Simulation summary

Q: What does PBEsol give for AsGaInP (space group #156)?
A: The unit-cell edge length a is 4.065 Å and the c lattice constant is 13.44 Å.

Task: estimate the PBEsol result for C substituting for N in GaN (space group #119) (-2.4% biaxial strain in the (001) plane, 1/16 doping).
Answer: unit-cell edge length a 3.103 Å, c lattice constant 4.641 Å, average nearest-neighbor distance at the 4-coordinate dopant site 1.940 Å and change in cell volume per atom 0.599 %

Task: estimate the PBE result for NbP₂Ta (space group #44).
Answer: unit-cell edge length a 3.336 Å, b lattice parameter 3.340 Å and c lattice constant 34.33 Å

Task: estimate the PBE result for a (001) slab of NiSi (film thickness ~11 Å).
Answer: unit-cell edge length a 3.351 Å, b lattice parameter 5.190 Å, average nearest-neighbor distance ⟨d_NN⟩ 2.285 Å and thickness t measured between outermost atomic centres 9.900 Å

Q: What does r²SCAN give for Ta substituting for Sc in B2 ScAl (space group Pm-3m) (1 in 16)?
A: The unit-cell edge length a is 3.359 Å, the average nearest-neighbor distance at the 8-coordinate dopant site is 2.857 Å and the change in cell volume per atom is -1.137 %.

Q: What does PBE give for Bi substituting for Te (site 2 of 3) in Mg4STe3 (space group P3m1) (1 in 12)?
A: The unit-cell edge length a is 4.450 Å, the c lattice constant is 14.71 Å, the average nearest-neighbor distance at the 4-coordinate dopant site is 2.866 Å and the change in cell volume per atom is 0.502 %.

Q: What does PBEsol give for CoNi₃Si₈ (space group #221)?
A: The unit-cell edge length a is 5.356 Å.

Q: What does PBEsol give for In3P2Sb (space group P3m1)?
A: The unit-cell edge length a is 4.297 Å, the c lattice constant is 10.59 Å, the calculated density is 5.181 g/cm^3, the average nearest-neighbor distance ⟨d_NN⟩ is 2.585 Å and the minimum nearest-neighbour distance is 2.534 Å.

Task: estimate the r²SCAN result for InGaN2 (space group R3m).
Answer: unit-cell edge length a 3.359 Å and c lattice constant 16.59 Å

Q: What does PBE give for Cs₂F₆Nb (space group #164)?
A: The unit-cell edge length a is 6.447 Å and the c lattice constant is 5.150 Å.
Measurements on it find a = 6.366, c = 5.001 Å (293 K, diffraction).

Task: estimate the PBE+D3(BJ) result for I substituting for S (next to 3 In) in Ga₃InS₂Se₂ (space group #156) (1/8 substitution).
Answer: unit-cell edge length a 3.767 Å, c lattice constant 16.14 Å, average nearest-neighbor distance at the 3-coordinate dopant site 2.963 Å and change in cell volume per atom 2.563 %

Q: What does PBEsol give for Ca₆HfO₈ (space group #225)?
A: The unit-cell edge length a is 9.486 Å.

Q: What does PBEsol give for Cd2ZnTe3 (space group I-4m2)?
A: The unit-cell edge length a is 4.489 Å and the c lattice constant is 19.12 Å.

Task: estimate the PBEsol result for Sb substituting for Si (next to 1 Pd, 5 Pt and 2 Si) in GePdPt₃Si₃ (space group #6) (1/12 substitution).
Answer: unit-cell edge length a 5.695 Å, b lattice parameter 3.617 Å, c lattice constant 6.009 Å, average nearest-neighbor distance at the 8-coordinate dopant site 2.774 Å and change in cell volume per atom 2.297 %

Task: estimate the PBEsol result for HgZnSSe (space group R3m).
Answer: unit-cell edge length a 4.066 Å, c lattice constant 19.92 Å, calculated density 6.585 g/cm^3, average nearest-neighbor distance ⟨d_NN⟩ 2.402 Å and minimum nearest-neighbour distance 2.306 Å

Task: estimate the PBE+D3(BJ) result for Bi₂Sb₂Se₃Te₃ (space group #8).
Answer: unit-cell edge length a 7.283 Å, b lattice parameter 4.205 Å and c lattice constant 19.58 Å